DFT results

When tetragonal MgZnO2 (110) [P4/mmm] (thickness t = 8.5 Å) is calculated with DFT-PBEsol, the calculated electronic band gap is 1.3 eV. When Mg0.5Zn0.5O (alloy) is measured, the band gap is 4.5 eV (film). When zinc incorporated on the magnesium sublattice in hexagonal Li7Mg [P-6m2] (site fraction 1/6) is calculated with DFT-PBE, the average DOS within approximately ±0.4 eV of the Fermi level is 0.445 states/eV per atom. When a neutral Ge-on-Si antisite (site 2 of 10) in Ge2Si5 [Cm] (42-atom cell) is calculated with DFT-PBEsol, the mean radial shift ⟨Δr⟩ of the defect's first neighbours (negative if inward) is 0.040 Å and the max. displacement of host atoms is 0.041 Å. When chlorine incorporated on the oxygen sublattice in cubic ZnO [F-43m] (doped with 25% chlorine) is calculated with DFT (LDA), the calculated largest gap near E_F is 0.364 eV and the calculated occupied-unoccupied gap is 0.000 eV. Measurements on undoped ZnO (zinc blende, F-43m) find a band gap of 3.27 eV. When manganese incorporated on the titanium sublattice in orthorhombic TiNbSi4 [F222] (site fraction 1/6) is calculated with DFT-PBEsol, the lattice constant a is 4.737 Å, the b lattice parameter is 8.243 Å, the lattice parameter c is 8.568 Å, the mean dopant-site bond length (CN = 14) is 2.804 Å and the ΔV_atom/V_atom is -1.099 %. When tetragonal Fe2Si (001) [I4/mmm] (thickness t = 8.8 Å) is calculated with DFT-PBEsol, the average nearest-neighbor distance ⟨d_NN⟩ is 2.363 Å, the film thickness (nucleus to nucleus) is 7.318 Å and the minimum interatomic distance is 2.347 Å. We ran DFT-r2SCAN on the (010) surface of Ta2O5 [Pmmn] (19.5 Å film) and found that its calculated minimum direct band gap is 2.390 eV. Experiment gives bulk Ta2O5 (Amm2) a band gap of 4.0 eV (powder, diffuse reflectance). We ran DFT-PBEsol on rhombohedral TiNb3Li4 [R-3m] (biaxially strained by -1% in the (111) plane) and found that its average DOS within approximately ±0.4 eV of the Fermi level is 0.639 states/eV per atom. When a neutral As vacancy in Mo5As4 [I4/m] (27-atom cell, Mo-rich) is calculated with DFT-r2SCAN, the ΔE_f is 2.3 eV. When germanium incorporated on the gallium sublattice in rhombohedral GaAlSb2 [R3m] (site fraction 1/7) is calculated with DFT-PBE, the lattice constant a is 4.415 Å, the lattice parameter c is 21.62 Å, the mean dopant-site bond length (CN = 4) is 2.752 Å and the ΔV_atom/V_atom is 0.917 %. We ran r2SCAN+D3(BJ) on a nanosheet of monoclinic In4Se3S [C2/m] (2L) and found that its average nearest-neighbor distance ⟨d_NN⟩ is 2.600 Å, its thickness t measured between outermost atomic centres is 13.73 Å and its mean layer spacing is 8.384 Å. When monoclinic Nb2Mo3 (100) [C2/m] (thickness t = 13.0 Å) is calculated with rev-vdW-DF2, the average DOS within approximately ±0.2 eV of the Fermi level is 0.733 states/eV per atom. When Fe5Rh4Co [P4/m] is calculated with MACE-MPA-0 (machine-learned potential), the E_form is 0.0 eV per atom. We ran DFT-PBEsol on gold incorporated on the palladium sublattice in MnP-type PdSi [Pnma] (site fraction 1/16) and found that its substitution energy is 1.4 eV. We ran DFT-r2SCAN on α-cristobalite SiO2 (001) [P43212] (thickness t = 8.6 Å) (remark: doubtful: it includes the strain energy of another functional's geometry) and found that its surface energy is 2.3 J m-2. Experiment gives SiO2 (amorphous) a mean surface energy of 0.259 J/m² (296 K, surface enthalpy, dried precipitated silica gel, heat of solution calorimetry). When trigonal ScCu2AlO4 [P-3m1] is calculated with DFT (LDA), the calculated electronic band gap is 2.1 eV.